Calculated properties

Ba4 O6 Pd1 [R-3c], +1.6% equibiaxial strain in (10-10)
functional: LAK
hole effective mass m_h* harmonically averaged over directions: 1.511 m_e
E(ε) − E(0): 3.668 meV atom⁻¹
average in-plane stress (σ_xx + σ_yy)/2 (tensile > 0): 2.220 GPa

Ag2 Au3 Sn1 [C2/m], -1.2% equibiaxial strain in (001)
functional: LDA
density of states N(E) averaged over approximately E_F ± 0.2 eV: 0.210 states/eV per atom
average in-plane stress (σ_xx + σ_yy)/2 (tensile > 0): -3.147 GPa

N2 Nb1 Ta1 [Imm2]
functional: LDA
bulk modulus K: 366 GPa

Ba2SnTiO6 [Fm-3m]
functional: SevenNet-l3i5+D3(BJ) (machine-learned potential)
E_f: -2.76 eV/atom

Ge1 O8 Si2 Sn1 [Imm2], +2% equibiaxial strain in (001)
functional: rSCAN
hole effective mass m_h* harmonically averaged over directions: 1.442 m_e

brookite TiO2
functional: PBE
mean atomic volume: 11.0 Å³/atom
experimental value: volume = 10.72 Å³/atom (diffraction)

TaWC2 [P4/mmm], +2.4% biaxial strain in the (100) plane
functional: CHGNet 0.3.0 (machine-learned potential)
mean atomic volume: 11.0 Å³/atom

W2MoC3 [P-6m2]
functional: PET-OMat-S (machine-learned potential)
E_f: -0.19 eV/atom